Formula, Symmetry, System, experimental value, Theory, Remark, Result
CoCu3, Cmcm, "Au_Cu center (next to 2 Co and 10 Cu), 16.7% Au doping", -, DFT (r2SCAN), -, density of states within about 0.4 eV of the Fermi level 0.557 states/eV per atom; spin polarisation near the Fermi level -53.63 %; net spin moment of the cell 3.804 μB; largest spin moment on one atom 1.953 μB
(1 0 0) Al3PAs2 surface, I-4m2, 4.0 Å thick layer, -, RPBE, -, ionization potential 5.4 eV
nitratine (NaNO3), -, "F_O center, 16.7% F doping", -, DFT (PBE), -, net spin moment of the cell 1 μB; largest spin moment on one atom 0.188 μB
InGaAs2, Cm, "(010) surface, 10.4 Å film", -, r2SCAN+D3(BJ), doubtful: it includes the strain energy of another functional's geometry, surface energy 0.7 J/m²
Sb2SSeTe, R3m, -, -, r2SCAN+D3(BJ), -, mean electron effective mass 0.14 electron masses
(11-20) InGaZnO4 surface, R3m, 5.0 Å thick layer, -, DFT (PBEsol), -, surface energy 1.2 J/m²
Mg2MnSe3, C2/m, "Sb_Se center (site 2 of 2), on 1 of 18 sublattice sites", -, RPBE, doubtful: it includes the strain energy of another functional's geometry, substitution energy 2.9 eV
WVO4, Cmmm, -, -, PET-OMat-S (machine-learned potential), doubtful: it relaxed to a cell whose proportions differ from the given one's by over 8%, shear modulus (Hill average) 81.55 GPa; Young's modulus (Hill average) 216.7 GPa
(0 1 0) Mg3NiC4 surface, Immm, 4.3 Å thick layer, -, DFT (PBEsol), -, electron affinity 3.3 eV
(11-20) GaAl4Sb5 surface, R3m, 4.3 Å thick layer, -, BLYP+D3, -, electron affinity 3.1 eV
Mg3Au, P63/mmc, -, volume 19.72 Å³/atom (diffraction), EAM (force field), -, volume 23 Å³ per atom
W3MoSe4TeS3, Pm, -, -, PBE+D3(BJ), -, mean distance from Te to its 3 nearest neighbours 2.706 Å; mean distance from S to its 3 nearest neighbours 2.409 Å
(11-20) TlAlPAs surface, P3m1, 8.2 Å thick layer, -, optB86b-vdW, doubtful: it includes the strain energy of another functional's geometry, surface energy 0.5 J/m²
B2NP, P3m1, -, -, DFT (PBEsol), -, calculated band gap 0.3 eV
SrIn2P2, P63/mmc, "La substituting for Sr, 1 in 6", -, WC, doubtful: it includes the strain energy of another functional's geometry, substitution energy 0.3 eV
Ga2SeS, -, "neutral Va_Se center in a sheet, cell size N_atoms = 32", -, DFT (PBEsol), -, electron affinity 4.5 eV
HfTi3N4, Pm-3m, "neutral Va_Ti center, 32-atom supercell, referenced to the pure elements", -, DFT (r2SCAN), -, formation energy 2.8 eV
t-Se, -, "neutral O_i center, 27-atom supercell, referenced to the pure elements", -, r2SCAN+D3(BJ)-ATM, doubtful: it includes the strain energy of another functional's geometry, formation energy -0.1 eV
CdCl2, R-3m, "atomically thin sheet, 1 ML", -, hybrid DFT (HSE06), -, ionization potential 8.9 eV
GaInN2, P3m1, -, -, DFT (PBEsol), -, calculated gap between filled and empty levels 0.312 eV
PbSn3O4, Pmm2, -, -, MACE-MPA-0+D3(BJ) (machine-learned potential), -, formation energy -1.5 eV per atom
KO3Br, R3m, "Na substituting for K, 1 in 7", -, SevenNet-l3i5 (machine-learned potential), -, substitution energy 0.6 eV
(0 1 0) SrCaZn4P4 surface, C2/m, 8.0 Å thick layer, -, r2SCAN+D3(BJ)-ATM, -, electron affinity 2.6 eV
(1 1 0) Fe3CoB2 surface, Fmm2, 7.2 Å thick layer, -, DFT (PBE), -, work function 4.3 eV